cubic SrCl₂ by DFT-HSE06 => V/N 28.7 Å³ per atom [measured: volume = 28.30 Å³/atom (diffraction)]
LaNi (Cmcm) by DFT (LDA) => V/N 20.9 Å³ per atom
Na₂Ti₂Sb₂O (I4/mmm) by revPBE+D3 => V/N 19.2 Å³ per atom [measured: volume = 20.40 Å³/atom (diffraction)]
NaYbS₂ (R3̄m) by revTPSS => V/N 22.1 Å³ per atom [measured: volume = 22.07 Å³/atom (diffraction)]
zinc-blende AlAs (F-43m) by BEEF-vdW => V/N 23.6 Å³ per atom [measured: volume = 22.67 Å³/atom (diffraction)]
chalcopyrite ZnSnAs₂ by r²SCAN0 => V/N 25.0 Å³ per atom [measured: volume = 25.04 Å³/atom (diffraction)]
CdI2-type ZrSe₂ by BLYP (remark: it relaxed far from the starting structure) => V/N 49.5 Å³ per atom
α-NaSbS₂ by r²SCAN+D4 => V/N 23.8 Å³ per atom [measured: NaSbS2 (P-1): volume = 23.95 Å³/atom (diffraction)]
wurtzite MgTe (P6₃mc) by DFT-PBEsol => V/N 33.4 Å³ per atom [measured: volume = 32.42 Å³/atom (diffraction)]
LiZnPO4 (Cc) by DFT-HSE06 => V/N 12.2 Å³ per atom [measured: volume = 12.02 Å³/atom (diffraction)]
CsCl-type TmAu (Pm-3m) by SCAN => V/N 21.2 Å³ per atom [measured: volume = 21.80 Å³/atom (diffraction)]
monoclinic B₂S₃ (P2₁/c) by vdW-DF3-opt2 => V/N 19.1 Å³ per atom [measured: volume = 20.04 Å³/atom (diffraction)]
monoclinic Cu₂GeS₃ by optB86b-vdW => V/N 18.5 Å³ per atom
Heusler Rh₂MnSn (Fm3̄m) by revPBE => V/N 15.8 Å³ per atom [measured: volume = 15.27 Å³/atom (diffraction)]
Ba₂ZnV₂O₈ (P2₁/c) by DFT-r2SCAN => V/N 15.2 Å³ per atom [measured: volume = 15.12 Å³/atom (diffraction)]
barite-type PbSO₄ by DFT-r2SCAN => V/N 13.3 Å³ per atom
V5Si3 (I4/mcm) by OFR2 => V/N 12.7 Å³ per atom [measured: volume = 13.21 Å³/atom (diffraction)]
BiTeCl (P6₃mc) by r²SCANh => V/N 34.6 Å³ per atom
cubic Laves phase YIr₂ by revPBE+D3 => V/N 17.5 Å³ per atom [measured: volume = 17.58 Å³/atom (diffraction)]
CaZn₂ (Imma) by BEEF-vdW => V/N 22.0 Å³ per atom
CsBi₄Te₆ (C2/m) by SCAN => V/N 37.2 Å³ per atom [measured: volume = 36.49 Å³/atom (293 K, diffraction)]
1T-SnSe2 (P-3m1) by OFR2 => V/N 26.4 Å³ per atom [measured: volume = 25.64 Å³/atom (diffraction)]
TbInO3 (P63cm) by HSE06+D3 => V/N 13.8 Å³ per atom [measured: volume = 14.14 Å³/atom (273 K, diffraction)]
AlB2-type CrB2 (P6/mmm) by RPBE => V/N 7.9 Å³ per atom [measured: volume = 7.82 Å³/atom (diffraction)]
EuMg2Sb2 (P-3m1) by r²SCAN+rVV10 => V/N 29.1 Å³ per atom [measured: volume = 29.49 Å³/atom (diffraction)]
low-temperature GeS₂ (Fdd2) by r²SCAN+rVV10 => V/N 25.3 Å³ per atom [measured: volume = 24.82 Å³/atom (diffraction)]
HfAu (P4/nmm) by r²SCANh => V/N 19.2 Å³ per atom
forsterite (Mg2SiO4) (Pnma) by DFT (LDA) => V/N 10.0 Å³ per atom [measured: volume = 10.34 Å³/atom (diffraction)]
NASICON-type RbTi₂(PO₄)₃ by optB86b-vdW => V/N 13.3 Å³ per atom [measured: volume = 12.97 Å³/atom (295 K, diffraction)]
bcc Rb by vdW-DF2 => V/N 85.1 Å³ per atom [measured: volume = 88.70 Å³/atom (90 K, diffraction)]
C15 LaPt₂ (Fd3̄m) by PBE0 => V/N 19.8 Å³ per atom [measured: volume = 19.58 Å³/atom (diffraction)]
stibiocolumbite (NbSbO₄) by DFT-HSE06 => V/N 13.7 Å³ per atom [measured: volume = 13.47 Å³/atom (diffraction)]